Compound  Symmetry  Case  Theory  Remark  Result  experiment
La3BiO7  Cmcm  -  r²SCAN  -  computed widest gap near the Fermi level 1.827 eV; computed gap between filled and empty levels 1.827 eV  -
KSnBr3 (potassium tin tribromide)  Cmcm  -  Hartree-Fock  -  computed widest gap near the Fermi level 8.684 eV; computed gap between filled and empty levels 8.684 eV  -
Ga3NP2  I-4m2  -  r²SCAN  -  computed widest gap near the Fermi level 0.611 eV; computed gap between filled and empty levels 0.611 eV  -
MgZnO2  P-421m  -  DD-RSH-CAM  -  computed widest gap near the Fermi level 5.508 eV; computed gap between filled and empty levels 5.508 eV  MgZnO2 (alloy, P63mc): band gap = 4.5 eV (film)
MgAg2GeS4  Pmn21  Si substitutional on Ge, 1 out of 4  HSE  -  computed widest gap near the Fermi level 2.353 eV; computed gap between filled and empty levels 2.353 eV  -
Cd2GeSiP4  I-4  S substitutional on P, 1 out of 20  HSE  -  computed widest gap near the Fermi level 1.552 eV; computed gap between filled and empty levels 0.000 eV  -
Li2CdGeO4  Pmn21  Hg substituting for Cd, 1 in 4  GGA-PBEsol  -  computed widest gap near the Fermi level 2.001 eV; computed gap between filled and empty levels 2.001 eV  -
SnGe2Te3  P3m1  neutral O interstitial, 24-atom simulation cell  HSE  -  computed widest gap near the Fermi level 0.329 eV; computed gap between filled and empty levels 0.155 eV  -
Ba3SiO5 (tribarium silicate)  I4/mcm  -  optPBE-vdW  -  computed widest gap near the Fermi level 3.654 eV; computed gap between filled and empty levels 3.654 eV  -
TiSn4S2Se8  P3m1  neutral S antisite on the Se site (site 2 of 8), 60-atom simulation cell  HSEsol+SOC  doubtful: the cells may differ in a second way, such as a distortion that only some of them made, so their differences needn't come from the stated change  computed widest gap near the Fermi level 0.610 eV; computed gap between filled and empty levels 0.610 eV  -
In2Ga3PAs4  Cm  Cd substitutional on In (next to 3 As and 1 P), 1 out of 6  HSE  -  computed widest gap near the Fermi level 0.844 eV; computed gap between filled and empty levels 0.000 eV  -
InAl3P4  Cm  Ga substituting for Al (site 3 of 3), 1 in 18  HISS  -  computed widest gap near the Fermi level 2.688 eV; computed gap between filled and empty levels 2.688 eV  -
Li3Tl12S2F13  P1  two solute atoms near each other  PBEsol+D3(BJ)  -  computed widest gap near the Fermi level 1.722 eV; computed gap between filled and empty levels 1.722 eV  -
Ag2ZnCl4  I-4  neutral Cl vacancy, 35-atom simulation cell  HSE  -  computed widest gap near the Fermi level 1.865 eV; computed gap between filled and empty levels 1.039 eV; net spin moment of the cell 1 μB; largest spin moment on one atom 0.122 μB  -
AgGeTaO5  C2/c  Na substitutional on Ag, 1 out of 4  GGA-PBEsol  -  computed widest gap near the Fermi level 2.209 eV; computed gap between filled and empty levels 2.209 eV  -
SrWO4 (strontium tungstate)  C2/c  Pb substitutional on Sr, 1 out of 4  HSE  -  computed widest gap near the Fermi level 5.471 eV; computed gap between filled and empty levels 5.471 eV  -
copper molybdate-III  -  Cd substitutional on Cu, 1 out of 4  PBE0  not the ground state  computed widest gap near the Fermi level 3.773 eV; computed gap between filled and empty levels 3.773 eV; net spin moment of the cell 3 μB; largest spin moment on one atom 0.776 μB  -
BiO2 (bismuth dioxide)  C2/c  -  HSE  -  computed widest gap near the Fermi level 2.347 eV; computed gap between filled and empty levels 2.347 eV  optical gap = 2.0 eV (monoclinic, powder, UV-Vis diffuse reflectance)
CuSiO3 (copper metasilicate)  Pmma  Al substitutional on Si, Al doping level: 12.5%  HSE  not the ground state  computed widest gap near the Fermi level 2.936 eV; computed gap between filled and empty levels 0.000 eV; net spin moment of the cell 7 μB; largest spin moment on one atom 0.765 μB  undoped CuSiO3 (dehydrated dioptase, R-3): band gap = 3.52 eV (powder, 300 K, UV-VIS reflectance)
Ca2ZrPbO6  R3  neutral Pb interstitial, 40-atom cell  LDA  doubtful  computed widest gap near the Fermi level 1.063 eV  -
AgCuF6  R-3  Zn substitutional on Cu, 1 out of 4  mTASK  -  computed widest gap near the Fermi level 0.314 eV; computed gap between filled and empty levels 0.000 eV  -
M-type lutetium tantalate  -  Y substitutional on Lu, 1 out of 4  DD-RSH-CAM  -  computed widest gap near the Fermi level 6.934 eV; computed gap between filled and empty levels 6.934 eV  -
WCl4 (tungsten tetrachloride)  C2/m  Br substitutional on Cl (site 1 of 3), 1 out of 24  HSE  doubtful  computed widest gap near the Fermi level 1.068 eV  -
MgH6Cu3O6Cl2  P-3m1  neutral Cu vacancy, 36-atom simulation cell  HISS  doubtful  computed widest gap near the Fermi level 2.923 eV  -
Sc2InN3  C2/c  neutral In-on-Sc antisite (site 2 of 2), 36-atom cell  r²SCAN  -  computed widest gap near the Fermi level 1.969 eV; computed gap between filled and empty levels 1.969 eV  -
Li2CdGeS4  Pmn21  neutral Cd vacancy, 32-atom simulation cell  PBE0  -  computed widest gap near the Fermi level 1.900 eV; computed gap between filled and empty levels 1.897 eV; net spin moment of the cell 2 μB; largest spin moment on one atom 0.507 μB  undoped Li2CdGeS4 (Pmn21): band gap = 3.1 eV
Zn3GaAlN4  Cc  neutral Zn antisite on the Ga site, 36-atom simulation cell  HSE  -  computed widest gap near the Fermi level 0.987 eV; computed gap between filled and empty levels 0.866 eV; net spin moment of the cell 1 μB; largest spin moment on one atom 0.323 μB  -
Ga5Al2As7  Imm2  neutral As-on-Ga antisite (site 3 of 3), 28-atom cell  r2SCAN+rVV10  -  computed widest gap near the Fermi level 0.528 eV; computed gap between filled and empty levels 0.528 eV  -
Cd4ZnS4Te  Cm  neutral S vacancy (site 4 of 4), 30-atom simulation cell  HISS  doubtful  computed widest gap near the Fermi level 0.738 eV  -
In4GaAlN6  P3  neutral O interstitial, 36-atom simulation cell  mBEEF  -  computed widest gap near the Fermi level 0.943 eV; computed gap between filled and empty levels 0.943 eV  -
In3Ga3AlAs7  P1  neutral Al antisite on the Ga site (site 2 of 3), 28-atom simulation cell  HISS  -  computed widest gap near the Fermi level 1.371 eV; computed gap between filled and empty levels 1.371 eV  -
Na3TeH  P63/mmc  I substituting for Te, 1 in 6  HSE  -  computed widest gap near the Fermi level 3.093 eV; computed gap between filled and empty levels 0.000 eV  -